First-principles data

1. ordered In0.5Ga0.5As0.5Sb0.5 in Pmm2, No. 25, -0.8% (100) biaxial strain: GGA-PBE average volume per atom 29.8 Å3/atom
2. Pt5InAs in P4/mmm: GGA-PBEsol average volume per atom 16.2 Å3/atom
3. ordered GaP0.5As0.5 in P-4m2, No. 115: PET-MAD-S 1.6+D3(BJ) (machine-learned potential) average volume per atom 21.1 Å3/atom
4. ordered ZrBr2.5Cl1.5 in P1, No. 1, -1.2% (010) biaxial strain: PBE+D3(BJ) average volume per atom 30.2 Å3/atom
5. ReMo in P3m1, No. 156, at p = 16 GPa: GGA-PBE average volume per atom 14.7 Å3/atom
6. GaSbP2 in P3m1: PBE+D3(BJ) average volume per atom 24.2 Å3/atom
7. CdF2 in P42/mnm: r²SCAN average volume per atom 15.4 Å3/atom; vs experiment: CdF2 (Fm-3m): volume = 13.03 Å³/atom (diffraction)
8. RuCo3Si8 in C2/m, at 4.5 GPa: MACE-MPA-0 (machine-learned potential) average volume per atom 13.2 Å3/atom
9. quartz-type GeO2: GGA-PBEsol average volume per atom 13.6 Å3/atom; vs experiment: volume = 13.54 Å³/atom (298 K, diffraction)
10. CoCu2O2F in P-3m1, No. 164: PBE+U average volume per atom 10.4 Å3/atom
11. TiBiO3 in R-3c, No. 167: GGA-PBEsol average volume per atom 11.9 Å3/atom
12. Na2AlBC2 in P-6m2, at 2 GPa: GGA-PBEsol average volume per atom 12.2 Å3/atom
13. beta-AlNi, +0.5% (001) biaxial strain: MACE-MPA-0 (machine-learned potential) average volume per atom 12.0 Å3/atom; vs experiment: unstrained AlNi (Pm-3m): volume = 11.96 Å³/atom (diffraction)
14. gamma-CuTi in P4/nmm, No. 129, at p = 8 GPa: EAM (force field) average volume per atom 13.9 Å3/atom; vs experiment: CuTi (P4/nmm) at ambient pressure: volume = 14.22 Å³/atom (diffraction)
15. Sn2Ag5Pd in Pmm2, No. 25: GGA-PBE average volume per atom 18.8 Å3/atom
16. Hg-1223 (Cu3Ca2Ba2HgO8), -0.5% (001) biaxial strain: GGA-PBE average volume per atom 15.4 Å3/atom
17. SiSn in R3m, -0.5% biaxial strain in the (0001) plane: GGA-PBEsol average volume per atom 26.6 Å3/atom
18. ordered CdSe0.75S0.25 in P-43m, No. 215, -0.5% (001) biaxial strain: Stillinger-Weber (force field) average volume per atom 26.8 Å3/atom
19. tetragonal GaAgS2, +2% (001) biaxial strain: PET-OMat-S (machine-learned potential) average volume per atom 22.3 Å3/atom; vs experiment: unstrained GaAgS2 (I-42d): volume = 21.15 Å³/atom (diffraction)
20. perovskite VSrO3: BLYP average volume per atom 11.9 Å3/atom; vs experiment: volume = 11.32 Å³/atom (diffraction)
21. rocksalt LuS in Fm-3m, No. 225, -3% (110) biaxial strain: GGA-PBEsol average volume per atom 18.1 Å3/atom; vs experiment: unstrained LuS (Fm-3m): volume = 19.21 Å³/atom (diffraction)
22. ordered In0.2Al0.8P in R3m, No. 160, -2% [0001] uniaxial strain: GFN1-xTB (tight binding) average volume per atom 22.3 Å3/atom
23. 4H-SnS2 in P63mc: rev-vdW-DF2 average volume per atom 23.3 Å3/atom
24. ordered K0.5Na0.5I in R-3m, No. 166, -3% (0001) biaxial strain: GGA-PBEsol average volume per atom 36.4 Å3/atom
25. gray antimony (Sb): r²SCAN average volume per atom 31.5 Å3/atom; vs experiment: volume = 30.14 Å³/atom (diffraction)
26. trigonal Se in P3121: MACE-MPA-0 (machine-learned potential) average volume per atom 32.1 Å3/atom; vs experiment: volume = 27.26 Å³/atom (diffraction)
27. ordered Na0.75Li0.25Ge in Pnma, No. 62: PET-OMat-S+D3(BJ) (machine-learned potential) average volume per atom 22.4 Å3/atom
28. ordered PbTe0.25Se0.75 in Pm-3m, No. 221, -3.6% [111] uniaxial strain: GGA-PBE average volume per atom 31.4 Å3/atom
29. wurtzite Si0.5Ge0.5, +2% [1-100] uniaxial strain: LDA average volume per atom 20.8 Å3/atom
30. VInN2Cl2 in Cm, No. 8, -2% (100) biaxial strain: LDA average volume per atom 17.0 Å3/atom
31. Ga2CaAs2 in R-3m, No. 166, -2% [11-20] uniaxial strain: PET-OMAD-S (machine-learned potential) average volume per atom 22.4 Å3/atom
32. ScLuMg6 in P-6m2, No. 187: PET-OMAD-S (machine-learned potential) average volume per atom 22.9 Å3/atom